Simulation summary

Compound & Space group & Method & Remark & Result & measured \\
\hline
trigonal TaVSi & P3m1, no. 156 & PET-MAD-S 1.6 (machine-learned potential) & - & frequency of the lowest Γ-point optical mode (negative values denote imaginary frequencies) 145.6 cm⁻¹ & - \\
trigonal GaAl$_2$P$_2$As & P3m1, no. 156 & PBEsol & without LO-TO splitting & highest Γ-point phonon frequency 432 cm⁻¹ & - \\
tetragonal TaVN & P4/nmm, no. 129 & RPBE & - & ΔE$_f$ -0.9 eV atom⁻¹ & - \\
purple plague (AuAl$_2$) & Fm$\bar{3}$m, no. 225 & r2SCAN & - & volume 18 A^3/atom & volume 18.00 Å³/atom (diffraction) \\
tetragonal IrAgCu$_2$ & P4/mmm, no. 123 & PBEsol & - & crystallographic density D$_x$ 13.38 g/cc; ⟨d$_{NN}$⟩ 2.588 angstrom; a 4.362 angstrom; c-axis length 2.787 angstrom; average nearest-neighbor distance at the 12-coordinate Ir site 2.704 angstrom & - \\
rhombohedral BaTiO$_3$ & R3m, no. 160 & rigid-ion Morse (force field) & doubtful & volume 13 A^3/atom & volume 12.84 Å³/atom (diffraction) \\
cubic ScN & - & revPBE & - & calculated band gap 0.0 eV & band gap 0.9 eV \\
CaPd2As2 & I4/mmm & r2SCAN & - & volume 19 A^3/atom & - \\